Benchmark for YbFe4Ge2 (P42/mnm)

Volume. Calculations give 13.45 Å³/atom with DFT-PBEsol, 15.15 Å³/atom with DFT-r2SCAN, 14.47 Å³/atom with SevenNet-l3i5 (machine-learned potential) and 13.76 Å³/atom with PET-OMat-S (machine-learned potential). Experiment gives 14.47 Å³/atom (diffraction).

Lattice constant c. Calculations give 3.776 Å with DFT-PBEsol. Experiment gives 3.876 Å (diffraction).

Lattice constant a. Calculations give 7.062 Å with DFT-PBEsol. In the lab it is 7.228 Å (diffraction).